Computed values

Crystal & Space group & Case & Theory & Remark & Result & measured \\
\hline
ordered Ge0.5Si2.5N4 & Pm & under biaxial strain of +3% in the (001) plane, other dimensions fixed & PBE+D3(BJ) & - & hole effective mass (harmonic mean over directions) 1.041 m₀ & - \\
ZrSnS4 & - & sheet & r²SCAN & - & ionisation energy 6.9 eV & - \\
SnHfS4 & - & sheet, on the lattice of SnPtS4 & GGA-PBEsol & doubtful: the gap is so narrow that the bands may be inverted & hole effective mass (harmonic mean over directions) 0.324 m₀ & - \\
B2 MgAg & - & - & r²SCAN & - & DOS near E_F (about ±0.2 eV) 0.275 states/eV per atom; mean Fermi velocity ⟨v_F⟩ 13.38 10⁵ m/s; arithmetic mean of the Voigt and Reuss shear moduli 31.74 GPa; Hill-averaged Young's modulus 82.92 GPa; single-crystal elastic constant C11 89.65 GPa; single-crystal elastic constant C12 62.19 GPa & C11 = 84 GPa (B2, single crystal, 298 K), C12 = 57.65 GPa (beta', single crystal, 200 K) \\
GaSc3N4 & P-43m & - & GGA-PBE & - & volumetric mass density 3.876 g/cm³; mean nearest-neighbor separation 2.056 Å; cell length a 4.815 Å; mean Sc-site bond distance (CN = 4) 2.106 Å & - \\
ZrRu3C & Pm-3m & at 4 GPa & PBE+rVV10L & - & volume 13 A^3/atom & - \\
ordered AgIn0.5Ga0.5Te2 & Ama2 & - & PW91 & - & ΔE_f -0.2 eV/atom & - \\
ordered W0.6Mo0.4 & C2/m & under biaxial strain of -1.6% in the (001) plane & LAK & - & DOS near E_F (about ±0.2 eV) 0.434 states/eV per atom & - \\
CoNi3Al8 & P4/mmm & - & SevenNet-l3i5 (machine-learned potential) & - & arithmetic mean of the Voigt and Reuss shear moduli 27.32 GPa; Hill-averaged Young's modulus 75.53 GPa; single-crystal elastic constant C11 147.1 GPa; single-crystal elastic constant C12 85.56 GPa; single-crystal elastic constant C13 88.78 GPa; single-crystal elastic constant C33 140.9 GPa & - \\
15R-silicon carbide & - & under biaxial strain of -0.5% in the (0001) plane & PET-OMat-S (machine-learned potential) & - & volume 10 A^3/atom & unstrained SiC (P3m1): volume = 10.33 Å³/atom (diffraction) \\
ordered Hf0.5Ti0.5MoC2 & C2/m & -3% uniaxial deformation along [010], cell otherwise fixed & r²SCAN & - & mean nearest-neighbor separation 2.139 Å; minimum first-shell distance around C 2.115 Å; distance from C to its farthest first-shell neighbor 2.340 Å & - \\
beta-titanium tribromide & P63/mcm & under biaxial strain of +1.2% in the (0001) plane & PBE+D3(BJ) & - & net spin moment 0.1 μB/atom & - \\